Computed values

At the PET-MAD-S 1.6 (machine-learned potential) level, Ga2NP (P-4m2) shows a B0 of 123 GPa.
At the EAM (force field) level, Co2Pt2PdNi (C2/m) shows a B0 of 219 GPa.
According to SevenNet-0 (machine-learned potential), HfTiSiGe (Pm) has a B0 of 133 GPa.
According to PET-MAD-S 1.6 (machine-learned potential), WMo3N4 (C2/m) has a B0 of 306 GPa.
According to PET-OMat-S (machine-learned potential), InBPSb (R3m) has a B0 of 68 GPa.
According to r2SCAN+D3(BJ)-ATM, PNbO4 (Cmcm) has a B0 of 149 GPa.
At the MACE-MPA-0 (machine-learned potential) level, Y2STe2 (P-6m2) shows a B0 of 45 GPa.
According to PET-OMAD-S (machine-learned potential), In2GaAlS6 (R3) (R3-ordered, unlike-pair fraction 88%) has a B0 of 85 GPa.
According to PET-MAD-S 1.6+D3(BJ) (machine-learned potential), Mg6SeSTe4 (C222) has a B0 of 41 GPa.
At the PET-OMat-S (machine-learned potential) level, Fe2PtCo (Pmmm) shows a B0 of 185 GPa.
At the LDA level, CsHgSb (P6_3/mmc) shows a B0 of 27 GPa.
At the MACE-MPA-0 (machine-learned potential) level, KLaRu2O6 (Amm2) shows a B0 of 143 GPa.
As measured, HfO2 (P21/c) has a bulk modulus of 195 GPa (X-ray diffraction under pressure). At the PBEsol level, monoclinic hafnium dioxide shows a B0 of 203 GPa.
At the SevenNet-l3i5 (machine-learned potential) level, Mg2Cd2S3Se (P3m1) shows a B0 of 50 GPa.
At the PET-OMat-S (machine-learned potential) level, TaSi2CGe2 (Imm2) shows a B0 of 104 GPa.
According to PET-MAD-S 1.6 (machine-learned potential), KCuAgI3 (Pmm2) has a B0 of 24 GPa.
According to PET-OMat-S (machine-learned potential), Ga2PSb (P-4m2) (on the lattice of In2PSb) has a B0 of 17 GPa.
At the SevenNet-0+D3(BJ) (machine-learned potential) level, Cs3Na3O2Br2 (Fmmm) shows a B0 of 23 GPa.
According to PET-OMat-S (machine-learned potential), PdNiAl4 (P4/mmm) has a B0 of 110 GPa.
Measurements on TiAl3 (tI8, I4/mmm) find a bulk modulus of 105.6 GPa (polycrystal, average of single-crystal constants). According to MACE-MPA-0 (machine-learned potential), L12 titanium trialuminide (Pm-3m) has a B0 of 115 GPa.
At the CHGNet 0.3.0 (machine-learned potential) level, CdHgSe2 (P-4m2) shows a B0 of 42 GPa.
At the SevenNet-l3i5+D3(BJ) (machine-learned potential) level, ZnTlGaO4 (R3m) (same cell size and shape as ZnTlAlO4) shows a B0 of 179 GPa.
At the PET-MAD-S 1.6 (machine-learned potential) level, TiSiC2 (P3m1) shows a B0 of 183 GPa.
According to MACE-MPA-0 (machine-learned potential), pyrochlore Lu2Hf2O7 (Fd-3m) has a B0 of 193 GPa.